CrTiN2 (space group P4/mmm, #123), uniaxial strain ∥ [001]: -1% / PET-OMat-S (machine-learned potential) / mean atomic volume 9 Å^3/atom
lanthanum nickel borocarbide (LaNi2B2C) (space group I4/mmm, #139) / PBE (remark: doubtful) / density of states within about 0.2 eV of the Fermi energy 0.389 states/eV per atom
Sr3Hf2ZrO9 (space group P4/mmm, #123), +1.5% (001) biaxial strain / HSE06@PBE / computed band gap 5.3 eV
BaSc2TiO6 (space group R32) / r²SCAN+rVV10 / computed band gap 2.3 eV
GeBi4Te7 (space group P-3m1, #164) / rev-vdW-DF2 / computed band gap 0.4 eV; vs experiment: band gap 0.17 eV (layered, alternating Bi2Te3 quintuple and GeBi2Te4 septuple layers, PbBi4Te7 type, single crystal, 23 K, ARPES)
MgZnTe2 (space group P3m1, #156), +4.5% (11-20) biaxial strain / RPBE / mean atomic volume 35 Å^3/atom
VW2NbS8 (space group Pmm2, #25) / PBE+D3(BJ) / mean atomic volume 17 Å^3/atom
Nb2CN (space group C2/m, #12), -4.5% (001) biaxial strain / PBE / computed band gap 0.0 eV
Heusler TiAlRu2 (space group Fm-3m, #225) / PBE / mean atomic volume 14 Å^3/atom
BaPbTi2O6 (space group Pmm2, #25) / PBE (remark: doubtful) / c-axis lattice parameter 4.550 angstrom
PbMg5S3Se3 (space group Cm, #8) / PET-MAD-S 1.6+D3(BJ) (machine-learned potential) (remark: without LO-TO splitting) / highest phonon wavenumber at q = 0 (without LO–TO splitting) 385 cm⁻¹
Cd2Hg2S2TeSe (space group Pm, #6), uniaxial strain ∥ [001]: +1.6% / PBE / length of lattice vector a 7.604 angstrom / unit cell dimension b 4.350 angstrom / c-axis lattice parameter 7.734 angstrom / calculated density 6.208 g cm⁻³ / mean NN distance 2.643 angstrom / distance from selenium to the closest atom in its first coordination shell 2.689 angstrom
NaCl-type sodium hydride / PBEsol / average electronic part of the relative permittivity 3.245 / directionally averaged long-wavelength refractive index 1.801 / birefringence (n_e − n_o) 0.000; vs experiment: refractive index 1.47 (at 589 nm, 298 K)
niobium mononitride (NbN) (space group P-62m, #189) / r²SCAN / computed band gap 0.0 eV; vs experiment: NbN (phase not stated): band gap 0 eV (a metal, no gap)
Hf2GeSiO8 (space group P3m1, #156) / r²SCAN / computed band gap 4.4 eV
MgCuPCl (space group I-4m2, #119) / PBE / formation energy -0.5 eV per atom
titanium mononitride (TiN) (space group Fm-3m, #225), using the HfN cell parameters / LDA / bulk elastic modulus 119 GPa; vs experiment: unstrained TiN (Fm-3m): bulk modulus 292 GPa
L12 NbCo3 (space group Pm-3m, #221) / PBE / mean atomic volume 12 Å^3/atom
zinc-blende cadmium telluride, uniaxial strain ∥ [111]: +1.2% / PET-OMAD-S (machine-learned potential) / ΔE vs. the undeformed cell 0.757 meV/atom / stress along the uniaxial loading direction (positive for tension) 0.604 GPa
cesium strontium chloride (CsSrCl3) (space group P1, #1) / PBE / conduction-band effective mass 0.43 m_e
Ga2AlBi3 (space group I-4m2, #119) / PBEsol (remark: doubtful) / density of states within about 0.2 eV of the Fermi energy 0.074 states/eV per atom
zirconium trichloride (ZrCl3) (space group P63/mcm, #193), -0.8% (0001) biaxial strain / LDA / computed band gap 0.0 eV
LuBa2Cu3O6 (space group P4/mmm, #123), uniaxial strain ∥ [001]: +1.6% / r²SCAN / length of lattice vector a 3.823 angstrom / c-axis lattice parameter 12.11 angstrom / calculated density 6.909 g cm⁻³ / mean NN distance 2.070 angstrom / distance from copper to the closest atom in its first coordination shell 1.809 angstrom / d_max from Cu to its first coordination shell 1.918 angstrom; vs experiment: unstrained LuBa2Cu3O6 (P4/mmm): a = 3.84, c = 11.841 Å (diffraction)
Ta5C2N3 (space group R-3m, #166) / r²SCAN (remark: doubtful) / density of states within about 0.2 eV of the Fermi energy 0.333 states/eV per atom